DFT results

DFT (PBEsol) predicts that the (100) surface of tetragonal LaCu₂Si₂ (lanthanum copper silicide) (space group I4/mmm) (8.2 Å thick) has a mean distance to the nearest neighbour of 2.503 Å, a distance between the film's outermost nuclei of 6.332 Å and a shortest distance between two atoms of 2.331 Å. PET-OMat-S+D3(BJ) (machine-learned potential) predicts that the (010) surface of orthorhombic Lu-Pt-Ni-Bi compound Lu₃Pt₂NiBi₃ (space group Imm2) (13.7 Å thick) has a surface energy of 1.4 J/m². DFT (r2SCAN) predicts that a neutral Ag-on-Ga antisite in tetragonal silver gallium sulfide (32 atoms per supercell, pure elements as reference) has a defect formation energy of 3.3 eV. DFT (r2SCAN) predicts that monoclinic Pt₄SSe₇ (space group Pm) has a density of states within about 0.4 eV of the Fermi level of 0.195 states/eV per atom. DFT (PBE) gives the (11-20) surface of LaLuO3 (space group P3m1) (5.6 Å film) a surface energy of 1.1 J/m². DFT (r2SCAN) gives MgCdS2O8 (space group Amm2) an energy of formation of -1.8 eV per atom. DFT (PBE) gives the (110) surface of tetragonal Fe-Ni compound Fe₃Ni₂ (space group I4/mmm) (3.5 Å thick) a net moment of 2.1 μB per atom. DFT (PBEsol) predicts that rhombohedral LuAP (space group R3c) has a highest zone-centre vibration of the computed cell of 743.5 cm⁻¹. DFT (r2SCAN) gives substitutional In on the Sn site in cubic Ba₂SnTiO₆ (barium tin titanium oxide) (space group Fm-3m) (1-in-4 replacement) a lattice constant a of 8.164 Å, a mean distance from the doped site to its 6 nearest neighbours of 2.157 Å and a change in volume per atom of 1.174 %. DFT (PBE) predicts that the (110) surface of orthorhombic GeTe₄Zr (space group Cmc2₁) (11.5 Å thick) has a calculated band gap of 0.5 eV. In experiments on GeTe4Zr (Cmc21), the optical gap is 0.5 eV (roughly, an indirect gap, at room temperature, from a Tauc plot, on bulk flakes). HSE06@PBE gives the (100) surface of monoclinic CaMgH₄ (calcium magnesium hydride) (space group P2₁/m) (11.5 Å thick) an electron affinity of 2.7 eV. DFT (r2SCAN) gives the (010) surface of orthorhombic HfTaNbC₃ (hafnium tantalum niobium carbide) (space group Imm2) (9.0 Å thick) a density of states within about 0.2 eV of the Fermi level of 0.226 states/eV per atom. DFT (PBE) predicts that the (110) surface of Ta2W2Mo (space group I4mm) (6.8 Å film) has a density of states within about 0.2 eV of the Fermi level of 1.052 states/eV per atom. DFT (PBEsol) predicts that substitutional Zn on the Cu site in cubic cuprous oxide (space group Pn-3m) (1-in-16 replacement) has a substitution energy of 0.2 eV. DFT (PBEsol) predicts that VCoSi (space group F-43m) has an energy of formation of -0.6 eV per atom. DFT (PBEsol) gives orthorhombic Sc₂YAlN₄ (scandium yttrium aluminum nitride) (space group Pmmm) a volume of 11 Å³ per atom.